[vdW-DF-C09] IrNi₂MgB (#123): density of states within about 0.2 eV of the Fermi energy = 0.228 states/eV per atom
[PBEsol] La₂ScSnN (#123) (remark: doubtful: the average over energy may be far from the value at the Fermi level itself, and can even change the other way): density of states within about 0.2 eV of the Fermi energy = 0.892 states/eV per atom
[r2SCAN] ordered Ta₀.₂₅Nb₀.₇₅ (#63), on the lattice of TaW3: density of states within about 0.2 eV of the Fermi energy = 1.227 states/eV per atom
[WC] ZrIrZnIn (F-43m), +2% uniaxial strain along [110], other dimensions held: density of states within about 0.2 eV of the Fermi energy = 0.263 states/eV per atom, ⟨v_F⟩ = 2.778 10⁵ m/s
[AM05] VCuAu₂ (#119) (remark: not the ground state): density of states within about 0.2 eV of the Fermi energy = 1.156 states/eV per atom, ⟨v_F⟩ = 1.763 10⁵ m/s, spin polarization P close to the Fermi level = 58.73 %, maximum atom-resolved spin moment = 1.769 μB
[rSCAN] TaNbWSi6 (Fmm2): density of states within about 0.2 eV of the Fermi energy = 0.247 states/eV per atom
[HSE06] CaTiPt₂Ge (#119): density of states within about 0.2 eV of the Fermi energy = 0.574 states/eV per atom, arithmetic mean of the Voigt and Reuss shear moduli = 25.18 GPa, modulus of elasticity (Hill average) = 70.80 GPa, elastic tensor component C11 = 130.7 GPa, elastic tensor component C12 = 116.7 GPa, elastic tensor component C13 = 114.5 GPa
[LDA] MnNiIrSn (Pmmm): density of states within about 0.2 eV of the Fermi energy = 0.645 states/eV per atom, ⟨v_F⟩ = 2.795 10⁵ m/s, spin polarization P close to the Fermi level = -34.08 %, maximum atom-resolved spin moment = 3.202 μB
[HSE06] Li₂PdGa (#216): density of states within about 0.2 eV of the Fermi energy = 0.306 states/eV per atom, ⟨v_F⟩ = 10.33 10⁵ m/s
[r2SCAN] Ti₃TaIn₂ (#123), at 5 GPa: density of states within about 0.2 eV of the Fermi energy = 0.606 states/eV per atom
[PBEsol] HfVW (P4/nmm): density of states within about 0.2 eV of the Fermi energy = 1.250 states/eV per atom, arithmetic mean of the Voigt and Reuss shear moduli = 41.16 GPa, modulus of elasticity (Hill average) = 114.3 GPa, elastic tensor component C11 = 273.3 GPa, elastic tensor component C12 = 125.9 GPa, elastic tensor component C13 = 128.7 GPa
[PBEsol] Tl2VF6 (Fm-3m), +0.8% uniaxial strain along [111] (remark: doubtful: the average over energy may be far from the value at the Fermi level itself, and can even change the other way): density of states within about 0.2 eV of the Fermi energy = 0.871 states/eV per atom
[HSE06] Pt₂Al (#225): density of states within about 0.2 eV of the Fermi energy = 0.254 states/eV per atom, ⟨v_F⟩ = 11.82 10⁵ m/s
[r2SCAN] NiSi (#141): density of states within about 0.2 eV of the Fermi energy = 0.497 states/eV per atom, ⟨v_F⟩ = 4.442 10⁵ m/s, polarization-averaged intraband plasma energy = 5.800 eV, unscreened plasma energy in the basal plane = 6.213 eV, Drude plasma energy ħω_p along the c axis = 4.869 eV, orientation-averaged ρλ product = 8.571 10⁻¹⁶ Ω m²; vs measured: NiSi (Pnma): plasma energy 3.8 eV (Drude fit to optical constants)
[LDA] Ga₂AlAs₃ (#164), on the lattice of In2AlAs3: density of states within about 0.2 eV of the Fermi energy = 0.579 states/eV per atom
[HISS] ZrSnS₂Te₂ (#156), -1.5% uniaxial strain along [11-20]: density of states within about 0.2 eV of the Fermi energy = 0.157 states/eV per atom
[r2SCAN] Pd₂AuSn₂ (#156): density of states within about 0.2 eV of the Fermi energy = 0.333 states/eV per atom, polarization-averaged intraband plasma energy = 5.091 eV, unscreened plasma energy in the basal plane = 5.546 eV, Drude plasma energy ħω_p along the c axis = 4.031 eV, orientation-averaged ρλ product = 16.33 10⁻¹⁶ Ω m², basal-plane ρλ = 14.27 10⁻¹⁶ Ω m²
[r2SCAN] NbTaCo (#74) (remark: doubtful: a missing or small moment may come from starting with too little spin, or none): density of states within about 0.2 eV of the Fermi energy = 1.139 states/eV per atom
[PBEsol] ZrMo2SiC4 (P3m1), -0.5% biaxial strain in the (10-10) plane: density of states within about 0.2 eV of the Fermi energy = 0.337 states/eV per atom, energy relative to the unstrained structure = 0.524 meV per atom, average of the two in-plane principal stresses (tension taken as positive) = -1.355 GPa
[HISS] YMoGe (P4/nmm): density of states within about 0.2 eV of the Fermi energy = 0.401 states/eV per atom, spin polarization P close to the Fermi level = -39.59 %, maximum atom-resolved spin moment = 0.216 μB
[AM05] LaAg₂SnGe (#107): density of states within about 0.2 eV of the Fermi energy = 0.240 states/eV per atom
[PBEsol] BaAgZn2Ga (Imm2), at 2 GPa: density of states within about 0.2 eV of the Fermi energy = 0.491 states/eV per atom
[HSE06] LaRh₂B₂O (#139), +3% shear strain between [110] and [001]: density of states within about 0.2 eV of the Fermi energy = 0.278 states/eV per atom, energy relative to the unstrained structure = 3.261 meV per atom, shear stress σ_s = 2.852 GPa
[BEEF-vdW] Sc₃S₄ (#139), +0.8% biaxial strain in the (100) plane: density of states within about 0.2 eV of the Fermi energy = 0.308 states/eV per atom, energy relative to the unstrained structure = 1.406 meV per atom, average of the two in-plane principal stresses (tension taken as positive) = 1.507 GPa